Q: What does r2SCAN meta-GGA give for a substitutional phosphorus impurity at the carbon site (site 2 of 2) in 4H-carborundum (space group P6$_{3}$mc) (-1% (0001) epitaxial strain, dopant fraction 1/16) (remark: doubtful: it includes the strain energy of another functional's geometry)?
A: The substitution energy is 3.51 eV.

Q: What does PET-OMAD-S+D3(BJ) (machine-learned potential) give for Sr$_{2}$SeS (space group P4/mmm)?
A: The bulk modulus is 51 GPa.

Q: What does WC give for a thin film exposing the (100) face of tungsten monophosphide (thickness of about 8 Å, with substitution of the outermost P by Bi)?
A: The density of states within about 0.2 eV of the Fermi level is 0.518 states/eV per atom.

Task: estimate the r2SCAN meta-GGA result for pyrite-type rhodium ditelluride.
Answer: density of states within about 0.4 eV of the Fermi level 0.616 states/eV per atom

Q: What does DFT (PBE) give for the (11-20) surface of Ga5P4As (space group R3m) (7.9 Å film)?
A: The ionization energy is 5.29 eV.

Q: What does DFT (PBE) give for Ni$_{4}$MoV (space group C2/m) (remark: without LO-TO splitting)?
A: The highest zone-center phonon is 281 cm⁻¹.

Task: estimate the PBE+D3(BJ) result for a substitutional germanium impurity at the antimony site in BiSbSeTe$_{2}$ (space group R3m) (with 25% germanium).
Answer: lattice constant a 4.200 Å, lattice constant c 29.60 Å, mean distance from the doped site to its 6 nearest neighbours 2.983 Å and change in volume per atom -1.709 %

Q: What does HSE06@PBE give for a substitutional rubidium impurity at the potassium site (site 2 of 2) in potassium molybdate(VI) (space group P$\bar{1}$) (1 of 8 replaced)?
A: The computed widest gap near the Fermi level is 6.144 eV and the computed gap between filled and empty levels is 6.144 eV.

Task: estimate the DFT-LDA result for neutral interstitial aluminum in Al$_{8}$Zr$_{2}$CaSr (space group Cm) (36-atom host supercell, chemical potentials taken from the elemental phases) (remark: doubtful: it includes the strain energy of another functional's geometry).
Answer: formation energy 2.68 eV

Task: estimate the SCAN result for CrB-type NiZr(001) (slab thickness = 8.1 Å).
Answer: density of states within about 0.2 eV of the Fermi level 0.822 states/eV per atom

Task: estimate the PW91 result for CuScSi(10$\bar{1}$0) (space group P$\bar{6}$2m) (slab thickness = 21.9 Å) (remark: doubtful: it includes the strain energy of another functional's geometry).
Answer: surface energy 1.91 J/m²

Task: estimate the DFT (PBEsol) result for a substitutional silicon impurity at the gallium site (site 1 of 3) in AlGa$_{3}$N$_{3}$P (space group P3m1) (with 8.33% silicon).
Answer: density of states within about 0.4 eV of the Fermi level 0.106 states/eV per atom

Q: What does DFT (PBEsol) give for D022 NbAl3 (space group I4/mmm)?
A: The lattice constant a is 3.824 Å and the lattice constant c is 8.569 Å.
Experiment gives NbAl3 (I4/mmm) a = 3.845, c = 8.601 Å (diffraction).

Q: What does r2SCAN meta-GGA give for Sn$_{2}$SeS$_{3}$ (space group R$\bar{3}$m)?
A: The computed widest gap near the Fermi level is 1.015 eV and the computed gap between filled and empty levels is 1.015 eV.

Q: What does DFT (PBEsol) give for GaBSb$_{2}$(11$\bar{2}$0) (space group P3m1) (slab thickness = 7.9 Å)?
A: The electron affinity is 4.26 eV.

Q: What does PET-OMAD-S (machine-learned potential) give for ZrHf$_{5}$N$_{6}$ (space group P$\bar{6}$m2)?
A: The shear modulus (Hill average) is 151.4 GPa, the Young's modulus (Hill average) is 376.2 GPa, the elastic constant C11 is 458.7 GPa, the elastic constant C12 is 156.1 GPa, the elastic constant C13 is 122.4 GPa and the elastic constant C33 is 473.9 GPa.